Task: estimate the GGA-PBEsol result for LiNbO3-type zinc metatitanate.
Answer: crystal density 5.239 g/cm^3, average distance from each atom to its closest neighbor 1.892 Å, lattice parameter a 5.079 Å, lattice constant c 13.73 Å and shortest Zn nearest-neighbor distance 2.010 Å
When ZnTiO3 (R3c) is measured, a = 5.095, c = 13.718 Å (LiNbO3 type). When ZnTiO3 (R-3) is measured, the density is 5.12 g/cm³ (298 K).

Q: What does GGA-PBE give for InVSi₂S₂ (P4mm)?
A: The crystal density is 4.709 g/cm^3, the average distance from each atom to its closest neighbor is 2.548 Å, the lattice parameter a is 3.479 Å, the lattice constant c is 8.336 Å and the mean distance d_avg of the 9 nearest atoms from the In site is 2.922 Å.

Q: What does rev-vdW-DF2 give for Re₂SeTe₃ (P3m1)?
A: The crystal density is 9.431 g/cm^3, the average distance from each atom to its closest neighbor is 2.647 Å, the lattice parameter a is 3.590 Å, the lattice constant c is 13.16 Å and the mean distance d_avg of the 6 nearest atoms from the Re site is 2.661 Å.

Q: What does GGA-PBE give for LiBa₃Ru₂O₉ (P6₃/mmc) (remark: not the ground state)?
A: The crystal density is 6.031 g/cm^3, the average distance from each atom to its closest neighbor is 2.135 Å, the lattice parameter a is 5.827 Å, the lattice constant c is 14.33 Å and the mean distance d_avg of the 6 nearest atoms from the Li site is 2.146 Å.
In experiments on it, a = 5.782, c = 14.149 Å (293 K, diffraction).

Task: estimate the GGA-PBE result for Nb₄AsP₃ (Cc) (Cc ordering, 50% unlike pairs).
Answer: crystal density 6.834 g/cm^3, average distance from each atom to its closest neighbor 2.548 Å, lattice parameter a 9.550 Å, length of lattice vector b 9.550 Å, lattice constant c 6.226 Å and conventional unit cell angle β 112.6 degrees

Q: What does GGA-PBE give for epsilon-FeSi-type nickel monosilicide (-0.8% equibiaxial strain in (001))?
A: The crystal density is 6.280 g/cm^3, the average distance from each atom to its closest neighbor is 2.362 Å, the minimum first-shell distance around Ni is 2.362 Å, the longest Ni bond length in the first coordination shell is 2.460 Å and the strain component in the direction normal to (001) is 1.109 %.
In experiments on unstrained NiSi (B31 (MnP type), Pnma), the density is 5.86 g/cm³.

Q: What does GGA-PBEsol give for spinel MgLu₂S₄ (+3.6% equibiaxial strain in (001))?
A: The crystal density is 5.126 g/cm^3, the average distance from each atom to its closest neighbor is 2.540 Å, the minimum first-shell distance around Mg is 2.499 Å, the longest Mg bond length in the first coordination shell is 2.499 Å and the strain component in the direction normal to (001) is -5.275 %.

Q: What does GGA-PBEsol give for MnCoPtNi (Pmmm) (remark: doubtful)?
A: The crystal density is 12.80 g/cm^3.